Simulation summary

When AlB3N4 in Imm2 is calculated with HSE06@PBE, the calculated smallest direct gap is 4.562 eV. When AlInN2 in Cm (-0.75% biaxial strain in the (001) plane) is calculated with HSE06, the calculated smallest direct gap is 2.359 eV. Experiment gives Al0.5In0.5N (alloy, wurtzite, P63mc) an optical gap of 2.56 eV (film, sputtered on sapphire, degenerate n-type 10^20-10^21 cm-3, Burstein-Moss shifted). We ran r2SCANh on LiVF3 (lithium vanadium fluoride) in R-3 and found that its calculated smallest direct gap is 4.558 eV and its largest spin moment on one atom is 2.590 μB. When Li3NbTe3S in R3m is calculated with HSE06, the calculated smallest direct gap is 2.755 eV. When GaAlSb2 in R3m is calculated with GW (G₀W₀@PBE), the calculated smallest direct gap is 0.635 eV. We ran LDA on MgSiP2 in Pna21 and found that its calculated smallest direct gap is 1.774 eV. When MgSiP2 (I-42d) is measured, the band gap is 2.2 eV. When 1T-HfS2 is calculated with optB88-vdW, the calculated smallest direct gap is 1.770 eV. We ran PBE on ordered Mg0.5Zn0.5O in P4/mmm and found that its calculated smallest direct gap is 3.216 eV. In the lab, Mg0.5Zn0.5O (alloy, P63mc) shows a band gap of 4.5 eV (film). We ran HSE06 on rutile TiO2 in P42/mnm and found that its calculated smallest direct gap is 3.257 eV. Experimentally, TiO2 (P42/mnm) has a smallest direct gap of 3.2 eV (rutile). We ran mBJ on Al2YBN4 in Cm (at 6 GPa) and found that its calculated smallest direct gap is 2.825 eV. We ran GFN1-xTB (tight binding) on W3MoS8 in Imm2 (+0.8% biaxial strain in the (010) plane) and found that its calculated smallest direct gap is 1.662 eV. Measurements on Mo0.25W0.75S2 (alloy, P63/mmc) find an optical gap of 1.9 eV (1 layer, reflectance contrast at room temperature). When LiCuIn2S4 (lithium copper indium sulfide) in I-4 is calculated with PBE, the calculated smallest direct gap is 0.733 eV. We ran PBEsol0 on Tl2SnCl6 (thallium tin chloride) in Fm-3m and found that its calculated smallest direct gap is 4.406 eV. When YSc2N3 (yttrium scandium nitride) in P4/mmm (-1.5% biaxial strain in the (100) plane) is calculated with HSE06 (remark: doubtful: the step to a band edge, which was taken from another method's bands, may not hold here), the calculated smallest direct gap is 0.802 eV. When Ga2AlAs3 in Imm2 is calculated with HSE06@PBE, the calculated smallest direct gap is 1.620 eV. When BaPbZr2O6 in P4/mmm is calculated with PBE0@PBE, the calculated smallest direct gap is 5.534 eV. When Ag3LiS2 (silver lithium sulfide) in Ibam (+1.5% uniaxial strain along [100]) is calculated with vdW-DF, the calculated smallest direct gap is 1.990 eV. We ran PBE0@PBE on NaTaS3 (sodium tantalum sulfide) in Cc (at 2 GPa) and found that its calculated smallest direct gap is 1.428 eV. When ordered Mo0.75W0.25S2 in Imm2 (+1% biaxial strain in the (010) plane) is calculated with r2SCAN+rVV10, the calculated smallest direct gap is 1.464 eV. We ran HSEsol on Ba2SrHf3O9 (barium strontium hafnium oxide) in Cmmm and found that its calculated smallest direct gap is 5.304 eV. We ran HSE06@PBE on CsRbZrCl6 in F-43m (+1.6% uniaxial strain along [110]) and found that its calculated smallest direct gap is 5.361 eV. We ran GW (G₀W₀@PBE) on CsLiSnN2 in P-4m2 (+1% biaxial strain in the (001) plane) and found that its calculated smallest direct gap is 1.308 eV. We ran HSE06 on MoSSe in P-6m2 (-1.5% biaxial strain in the (0001) plane) and found that its calculated smallest direct gap is 1.625 eV. We ran HSE06@PBE on Na3NbO8 in I-42m (-1% biaxial strain in the (001) plane) and found that its calculated smallest direct gap is 5.150 eV. When tetragonal Ruddlesden-Popper Hf2Sr3O7 in I4/mmm is calculated with HSE06, the calculated smallest direct gap is 5.469 eV. We ran HSEsol on BP in P63/mmc and found that its calculated smallest direct gap is 0.494 eV. When BP (F-43m) is measured, the smallest direct gap is 4.25 eV (film, photo- and electroreflectance). When Al3InP2As2 in Pm (+2.4% biaxial strain in the (001) plane, other dimensions held) is calculated with HSE06, the calculated smallest direct gap is 1.746 eV. When ZnCl2 in R-3m is calculated with PBE+D3(BJ), the calculated smallest direct gap is 4.298 eV. We ran HSE06@PBE on TaAsO5 in Pnma (+1.2% shear strain between [100] and [001]) and found that its calculated smallest direct gap is 4.915 eV. When ordered Cs0.5Na0.5H in R-3m is calculated with PBE, the calculated smallest direct gap is 2.467 eV. When Be2PI in P3m1 is calculated with PBE+D3(BJ), the calculated smallest direct gap is 2.830 eV. We ran LDA on beta-GaS in P63/mmc and found that its calculated smallest direct gap is 1.373 eV. In the lab, it shows a smallest direct gap of 3.05 eV (hexagonal).